SevenNet-0 (machine-learned potential) gives N on the C site (N_C) (site 5 of 5) in C5Si (space group P3m1) (+0.75% biaxial strain in the (0001) plane (cubic {111}), 1 in 45 substituted) a substitution energy of 0.16 eV.
GGA-PBE gives the (110) surface of B3 AlP (film 5.8 angstroms in thickness) a computed minimum direct band gap of 0.565 eV. Experimentally, bulk AlP (zincblende, F-43m) has a smallest direct gap of 3.62 eV (298 K).
DFT-LDA gives a 2D sheet of YBr (space group P-3m1) (1-layer slab) a density of states within about 0.2 eV of the Fermi energy of 1.369 states/eV per atom.
GGA-PBE gives the (010) surface of WGeSi (space group Cmcm) (film 8.1 angstroms in thickness) a vacuum work function of 4.32 eV.
BLYP predicts that β-TaNO (space group P21/c) has a computed bandgap energy of 2.00 eV. In the lab, it shows a band gap of 2.4 eV (powder, diffuse reflectance).
GLLB-SC gives the (110) surface of fluorite CdF2 (space group Fm-3m) (film 11.2 angstroms in thickness) a computed minimum direct band gap of 6.485 eV. Experimentally, bulk CdF2 (Fm-3m) has a smallest direct gap of 8.4 eV.
GGA-PBEsol predicts that a neutral vacancy on the C sublattice (V_C) (next to 3 C and 1 Si) in SiC3 (space group R3m) (Si-rich limit, 28-atom supercell under -0.75% (0001) biaxial strain ({111} of the parent cubic lattice)) has a defect formation energy of 2.97 eV.
DFT-LDA gives Cs3Rb5O4 (space group Cm) a formation enthalpy of -1.13 eV per atom.
PBE+D3(BJ) gives TiSn2Se6 (space group C2/m) an average interlayer spacing of 5.789 angstrom.
SevenNet-0 (machine-learned potential) predicts that orthorhombic BaCl2 has a volume per atom of 30.8 A^3/atom. Experimentally, it has a volume of 29.24 Å³/atom (diffraction).
HSE06 hybrid DFT predicts that Hg on the Al site (Hg_Al) (next to 3 As and 1 P) in GaAl2P2As (space group P3m1) (1-in-8 replacement) has a computed largest energy gap near the Fermi level of 1.411 eV and a computed energy gap between occupied and unoccupied states of 0.000 eV.
PET-OMat-S (machine-learned potential) predicts that the (100) surface of TiMo (space group Cmmm) (film 6.4 angstroms in thickness) has a surface energy σ of 2.31 J/m².